crystal & symmetry & case & method & remark & result & measured \\
\hline
Mg2ZnS2Te & Cmc21 & - & MS-B86bl & - & volume per atom 25.2 Å³/atom & - \\
trigonal Hg$_{3}$Cd$_{5}$S$_{5}$Se$_{3}$ & P3m1, #156 & - & PBEsol & - & Voigt–Reuss–Hill shear modulus 15.82 GPa; polycrystalline Young's modulus (Hill) 43.42 GPa; elastic constant C$_{11}$ 79.41 GPa; elastic constant C$_{12}$ 49.76 GPa; elastic constant C$_{13}$ 41.03 GPa; elastic constant C$_{33}$ 89.08 GPa & - \\
orthorhombic GeAsSe & Pnna, #52 & +3% biaxial strain in the (001) plane & r²SCAN+D3(BJ) & - & lowest zone-center optical phonon frequency (negative if imaginary) 27.02 cm⁻¹ & - \\
Ca2SiGeO6 & Fm-3m & - & MACE-MPA-0 (machine-learned potential) & doubtful: the cell and its end members may not have kept one structure & ΔE$_{mix}$ vs. Pm-3m CaSiO$_{3}$ and Pm-3m CaGeO$_{3}$ 3.832 meV/atom & - \\
wurtzite silicon carbide & - & +0.75% biaxial strain in the (11-20) plane & HSE06 & - & calculated minimum direct band gap 5.076 eV & unstrained SiC (cubic, F-43m): smallest direct gap = 6.0 eV (300 K) \\
orthorhombic La$_{2}$Rh$_{2}$Sb & Immm, #71 & - & r2SCAN & - & λ$_{ep}$ 0.616; electron mean free path at 300 K 3.457 nm & - \\
L11-ordered AuCu & - & - & LDA & - & electronic density of states near the Fermi level (within about 0.2 eV) 0.303 states/eV per atom; mean Fermi speed 11.02 10⁵ m/s & - \\
rhombohedral BaMg$_{2}$As$_{2}$O$_{8}$ & R-3, #148 & at 3 GPa & DD-r²SCANH & - & calculated energy gap 7.65 eV & - \\
B4PAsSb2 & Pmm2 & - & r2SCAN & without LO-TO splitting & maximum zone-center phonon frequency (no LO-TO splitting) 706 cm⁻¹ & - \\
scheelite-type barium molybdate & I4$_{1}$/a, #88 & - & PBEsol & - & elastic constant C$_{33}$ 84.16 GPa; elastic constant C$_{44}$ 27.93 GPa; isotropic Poisson ratio (VRH) 0.324; polycrystalline longitudinal sound velocity 4.384 km/s; S-wave velocity of the polycrystalline material 2.237 km/s; Θ$_{D}$ (elastic) 294.2 K & Debye temperature = 295 K (calorimetric, relaxation calorimetry at very low temperatures) \\
hexagonal ordered Y$_{2}$In$_{0.5}$Al$_{0.5}$ & P-6m2, #187 & - & LDA & - & calculated energy gap 0.00 eV & - \\
Al3InP2AsSb & P1 & - & HSE06 & - & calculated energy gap 1.79 eV & - \\
rhombohedral NaLa$_{2}$TaO$_{6}$ & R3, #146 & - & r2SCAN & doubtful & conduction-band effective mass 3.05 m₀ & - \\
YNbO4 & P2/c & +2.4% uniaxial strain along [100], other dimensions held & HISS & - & calculated minimum direct band gap 6.274 eV; strain energy per atom 7.223 meV/atom; longitudinal stress in uniaxial tension (+) or compression (−) 7.911 GPa & unstrained YNbO4 (C2/c): band gap = 4.4 eV (transmittance) \\
Zr3S3Se2Te & R3 & - & r²SCAN+D3(BJ) & - & conduction-band effective mass 0.63 m₀ & - \\
trigonal Pt$_{2}$ZrS$_{4}$Te$_{2}$ & P3m1, #156 & - & rVV10 & - & compression modulus 44 GPa & - \\
rhombohedral ordered PbSe$_{0.5}$Te$_{0.5}$ & R-3m, #166 & -3% biaxial strain in the (0001) plane & GFN1-xTB (tight binding) & - & volume per atom 27.4 Å³/atom & - \\
PtNi3Si2 & P4mm & - & mBEEF & - & electronic density of states near the Fermi level (within about 0.2 eV) 0.198 states/eV per atom & - \\
rhombohedral Ge$_{5}$C$_{3}$ & R3m, #160 & on the lattice of Si5C3 & PBEsol & without LO-TO splitting & maximum zone-center phonon frequency (no LO-TO splitting) 1051 cm⁻¹ & - \\
hexagonal boron trichloride & P6$_{3}$/m, #176 & at 4 GPa & LDA (VWN) & - & calculated energy gap 3.97 eV & - \\
orthorhombic La$_{3}$As$_{2}$S & Immm, #71 & - & SevenNet-0 (machine-learned potential) & - & Voigt–Reuss–Hill shear modulus 27.32 GPa; polycrystalline Young's modulus (Hill) 72.33 GPa; isotropic Poisson ratio (VRH) 0.324; polycrystalline longitudinal sound velocity 4.218 km/s; S-wave velocity of the polycrystalline material 2.153 km/s; Θ$_{D}$ (elastic) 236.2 K & - \\
TaTiSiC3 & P3m1 & - & r2SCAN & without LO-TO splitting & maximum zone-center phonon frequency (no LO-TO splitting) 765 cm⁻¹ & - \\
trigonal GaAl$_{3}$As$_{3}$Sb & P3m1, #156 & -1.2% biaxial strain in the (0001) plane & HSE06 & - & volume per atom 24.0 Å³/atom & - \\
ScHf3C2S2 & P3m1 & - & rev-vdW-DF2 & - & volume per atom 14.7 Å³/atom & - \\
ZrVGe & P4/nmm & - & MS2 & - & electronic density of states near the Fermi level (within about 0.4 eV) 0.499 states/eV per atom & - \\
trigonal In$_{2}$GaAl$_{3}$Sb$_{6}$ & P3m1, #156 & - & r2SCAN & doubtful: the gap is so narrow that the bands may be inverted & conduction-band effective mass 0.06 m₀ & - \\
orthorhombic W$_{2}$IrPt & Pmm2, #25 & - & OFR2 & - & electronic density of states near the Fermi level (within about 0.2 eV) 0.474 states/eV per atom; mean Fermi speed 5.608 10⁵ m/s & - \\
monoclinic YScAg$_{4}$ & C2/m, #12 & - & LDA & - & electronic density of states near the Fermi level (within about 0.2 eV) 0.399 states/eV per atom & - \\
monoclinic NaO$_{2}$F$_{2}$ & C2/m, #12 & - & PBEsol & without LO-TO splitting & maximum zone-center phonon frequency (no LO-TO splitting) 1629 cm⁻¹ & - \\
Cr7Ir & I4/mmm & - & SevenNet-0 (machine-learned potential) & without LO-TO splitting & maximum zone-center phonon frequency (no LO-TO splitting) 232 cm⁻¹ & - \\
monoclinic KTlIn$_{2}$Cl$_{4}$ & P2/m, #10 & on the lattice of RbTlIn2Cl4 & GW (G0W0@HSE06) & - & calculated minimum direct band gap 3.731 eV & - \\
altaite (lead telluride) & - & +3.6% uniaxial strain along [111], other dimensions held & DD-RSH-CAM & - & calculated minimum direct band gap 1.071 eV & unstrained PbTe (rocksalt, Fm-3m): smallest direct gap = 0.32 eV (300 K, direct) \\